First-principles data

| compound | space group | theory | remark | result | experimental value |
|---|---|---|---|---|---|
| CmAtO5 | C2/c | hybrid DFT (HSE06) | - | calculated lowest direct bandgap 0.76 eV | - |
| copper aluminum disulfide | P-4m2, no. 115 | hybrid DFT (HSE06) | - | calculated lowest direct bandgap 2.76 eV; calculated energy gap including spin-orbit interaction 2.73 eV | CuAlS2 (I-42d): band gap 3.49 eV (300 K, optical); CuAlS2 (chalcopyrite, I-42d): band gap 3.5 eV |
| GaMnICl4 | C2/m, no. 12 | hybrid DFT (HSE06) | - | calculated lowest direct bandgap 3.86 eV; calculated energy gap including spin-orbit interaction 3.61 eV | - |
| Ho(CH3ON)2(HCO2)3 | C2, no. 5 | hybrid DFT (HSE06) | 4f levels left out | calculated lowest direct bandgap 6.49 eV | - |